{"compound": "BP", "space_group": "P4₂/mnm", "method": "GLLB-SC", "calculated minimum vertical band gap [eV]": 1.600, "measured": "BP (F-43m): smallest direct gap = 4.25 eV (film, photo- and electroreflectance)"}
{"compound": "GaRu₂Y₂", "space_group": "Immm", "method": "RPA@r2SCAN", "heat of formation [eV per atom]": -0.48}
{"compound": "Mo₂N", "space_group": "R3̄m", "method": "DFT-LDA", "N(E) within ~0.2 eV of EF [states/eV per atom]": 0.556, "average Fermi velocity [10⁵ m/s]": 4.233}
{"compound": "ZnCdGeSe₄", "space_group": "I4̄", "method": "DFT (r2SCAN)", "lowest zone-center optical phonon frequency (negative if imaginary) [1/cm]": 63.59, "direction-averaged optical dielectric constant": 6.947, "long-wavelength index of refraction (isotropic average)": 2.636}
{"compound": "YLi₂NaSb₂", "space_group": "P3̄m1", "method": "DFT-LDA", "N(E) within ~0.2 eV of EF [states/eV per atom]": 0.068}
{"compound": "V₃Nb₃Hf₂S₁₂", "space_group": "P1", "method": "DFT (PBEsol)", "heat of formation [eV per atom]": -1.09}
{"compound": "InIr₇", "space_group": "Fm3̄m", "method": "HSEsol", "calculated energy gap [eV]": 0.00}
{"compound": "GaIr₃YGd", "space_group": "R3m", "system": "pressure: 12 GPa", "method": "DFT (PBEsol)", "N(E) within ~0.2 eV of EF [states/eV per atom]": 0.536, "spin polarisation near the Fermi level [%]": 0.38, "largest atomic spin magnetic moment [μB]": 6.958}
{"compound": "PdGa", "space_group": "P213", "method": "DFT (r2SCAN)", "density ρ [g/cm³]": 9.923, "nearest-neighbor distance averaged over all atoms [Å]": 2.542, "lattice parameter along the a axis [Å]": 4.904, "mean distance between the gallium site and the 7 closest atoms [Å]": 2.629, "measured": "a = 4.89 Å (FeSi type)"}
{"compound": "Sn₂HgZnO₆", "space_group": "R3", "method": "mBJ", "directionally averaged hole effective mass (harmonic mean) [m₀]": 1.885}
{"compound": "RbPSSe2", "space_group": "Immm", "method": "TM", "mean atomic volume [Å³ per atom]": 28.7}
{"compound": "In₄ZnN₄S", "space_group": "R3m", "system": "+1% equibiaxial strain in (0001)", "method": "DFT (PBEsol)", "mean atomic volume [Å³ per atom]": 16.4}
{"compound": "GaCd₂AgTe₄", "space_group": "I4̄2m", "method": "DFT (r2SCAN)", "lattice parameter along the a axis [Å]": 6.463, "lattice parameter c [Å]": 12.62, "density ρ [g/cm³]": 5.751, "nearest-neighbor distance averaged over all atoms [Å]": 2.711, "mean bond length at the Cd site for 4-fold coordination [Å]": 2.831}
{"compound": "AlGa₂Tl₂As₅", "space_group": "R3m", "method": "hybrid DFT (HSE06)", "mean atomic volume [Å³ per atom]": 25.8}
{"compound": "V₆C₃N", "space_group": "R3", "system": "keeping the Ta₆C₃N lattice", "method": "optB88-vdW", "N(E) within ~0.2 eV of EF [states/eV per atom]": 0.885}
{"compound": "Rb2Li2ZnCdSe4", "space_group": "C222", "method": "DFT (PBEsol)", "conduction-band effective mass [m₀]": 0.18}
{"compound": "SnMgSe₃", "space_group": "R3̄", "method": "hybrid DFT (HSE06)", "calculated energy gap [eV]": 0.91}
{"compound": "PdLaSi", "space_group": "I4₁md", "method": "OFR2", "N(E) within ~0.2 eV of EF [states/eV per atom]": 0.603}
{"compound": "CuPt-type AlInP₂", "system": "-1% equibiaxial strain in (0001)", "method": "rev-vdW-DF2", "calculated energy gap [eV]": 1.23, "measured": "In0.5Al0.5P (zincblende random alloy, F-43m): smallest direct gap = 2.6 eV (film, low-temperature optical absorption)"}
{"compound": "antifluorite Mg₂Si", "method": "B3LYP", "calculated energy gap [eV]": 1.29, "measured": "band gap = 0.77 eV (cubic)"}
{"compound": "Sc₃Y₂N₅", "space_group": "C2/m", "method": "DFT (r2SCAN)", "heat of formation [eV per atom]": -2.05}
{"compound": "GaCd₂NaO₄", "space_group": "I4̄2m", "method": "MACE-MPA-0 (machine-learned potential)", "lowest zone-center optical phonon frequency (negative if imaginary) [1/cm]": 89.88}
{"compound": "AgHgPO4", "space_group": "Pc", "method": "DFT (r2SCAN)", "heat of formation [eV per atom]": -1.35}
{"compound": "Li₃NaO₂", "space_group": "P4̄m2", "method": "rMGGAC", "conduction-band effective mass [m₀]": 0.65}
{"compound": "Al₄GaInN₃P₃", "space_group": "Cm", "method": "WC", "remark": "doubtful: it includes the strain energy of another functional's geometry", "energy of mixing ΔE_mix (reference states: Ga₂Al₄N₃P₃ and In₂Al₄N₃P₃, both in space group Cm) [meV/atom]": -3.090}
{"compound": "GaZn₂Sc₃", "space_group": "P3̄m1", "method": "DFT (PBEsol)", "heat of formation [eV per atom]": -0.49}
{"compound": "MoAl", "space_group": "Pmma", "system": "on the lattice of MoPt", "method": "hybrid DFT (HSE06)", "N(E) within ~0.2 eV of EF [states/eV per atom]": 0.469, "average Fermi velocity [10⁵ m/s]": 5.594}
{"compound": "Ga₅CuTe₈", "space_group": "P4̄2m", "method": "hybrid DFT (HSE06)", "calculated minimum vertical band gap [eV]": 1.090}
{"compound": "Sn₂HfC₃", "space_group": "P3m1", "method": "MACE-MPA-0 (machine-learned potential)", "bulk elastic modulus [GPa]": 126}
{"compound": "Al2GaB2P5", "space_group": "Cm", "system": "+1.5% uniaxial strain along [010]", "method": "DFT (PBEsol)", "remark": "without LO-TO splitting", "highest optical phonon frequency at Γ [1/cm]": 686}
{"compound": "CoZnB", "space_group": "P4/nmm", "method": "PBEsol+DMFT", "largest persistent d-electron local moment in the paramagnet [μB]": 0.000, "max. d-shell μ_inst [μB]": 1.365, "quasiparticle mass enhancement": 1.169}
{"compound": "CuYS₂", "space_group": "R3̄m", "method": "DFT (PBEsol)", "calculated minimum vertical band gap [eV]": 2.207}